Calculated properties

Compound  Symmetry  Case  Method  Theoretical E$_{g}$^dir [eV]  experiment
Sb$_{2}$SeTe$_{2}$  -  two-dimensional crystal, uniaxial Δa/a$_{0}$ = +0.5%, with a the shortest lattice vector  PW91  0.866  -
ordered GaAl$_{0.5}$In$_{0.5}$O$_{3}$  R3, No. 146  at 4 GPa  PBE0@PBE  5.285  -
zinc-blende aluminium phosphide  F-43m, No. 216  (110) in-plane biaxial strain of -1%  PBE  3.139  unstrained AlP (zincblende, F-43m): smallest direct gap 3.62 eV (300 K, excitonic gap, photoluminescence)
Ge3CO8  C2  -  r2SCAN  4.123  -
InGa$_{5}$Se$_{6}$  Cm, No. 8  -  LDA  0.582  -
LiBiV2O7  C2  +1.6% uniaxial strain along [001]  B3LYP  3.925  -
ordered Hf$_{0.75}$Zr$_{0.25}$S$_{2}$  C2/m, No. 12  -  HSE06@PBE  1.770  -
orthorhombic magnesium germanium nitride  Pna2$_{1}$, No. 33  -  HSE06@PBE  4.300  MgGeN2 (Pna21): band gap 4.28 eV (film, optical transmittance)